First-principles data

Ta3WTe2 (space group P4mm, No. 99) by r²SCAN+rVV10 => V/N 21 Å3/atom
BaF2·H2O (space group Imm2, No. 44) by r²SCAN+rVV10 => V/N 12 Å3/atom
LaAu3O6 (space group P-3m1, No. 164) by r2SCAN meta-GGA => V/N 15 Å3/atom
CsSmO2 (space group P6_3/mmc, No. 194) by r2SCAN meta-GGA => V/N 20 Å3/atom [lab value: volume = 19.49 Å³/atom (diffraction)]
Cs2Li3In3O7 (space group P31m, No. 157) by r2SCAN meta-GGA => V/N 14 Å3/atom
UTa3WC5 (space group R3m, No. 160) by r2SCAN meta-GGA => V/N 12 Å3/atom
HfO (space group P-62m, No. 189) by r2SCAN meta-GGA => V/N 12 Å3/atom
SrLaNi4Pt6 (space group P6/mmm, No. 191) by r2SCAN meta-GGA => V/N 17 Å3/atom
La2Re2Ga2C (space group C2/m, No. 12) by r2SCAN meta-GGA => V/N 20 Å3/atom
Ni2SbF6 (space group P-31m, No. 162) by r²SCAN+rVV10 => V/N 13 Å3/atom
LiCoGe2O6 (space group P1, No. 1) by r²SCAN+U => V/N 11 Å3/atom
NbVB8 (space group Pmmm, No. 47) by DFT (PBE) => V/N 9 Å3/atom
Ag2AuGaF6 (space group P2_1/c, No. 14) by r²SCAN+rVV10 => V/N 14 Å3/atom
Fe3CoB2 (space group Pma2, No. 28) by r2SCAN meta-GGA => V/N 9 Å3/atom
AgYTe2 (space group P-42_1m, No. 113) by HSE06 hybrid DFT => V/N 30 Å3/atom
O4N3H9S2 (space group P1, No. 1) by r2SCAN meta-GGA => V/N 10 Å3/atom